Simulation summary

Formula & Space group & System & Functional & Largest atomic spin magnetic moment [μ_B] & measured \\
\hline
manganese phosphorus trisulfide & C2/m, No. 12 & +1% biaxial strain in the (001) plane & r²SCAN & 4.266 & unstrained MnPS3 (C2/m): ordered moment = 4.43 μB (for Mn, by neutron diffraction) \\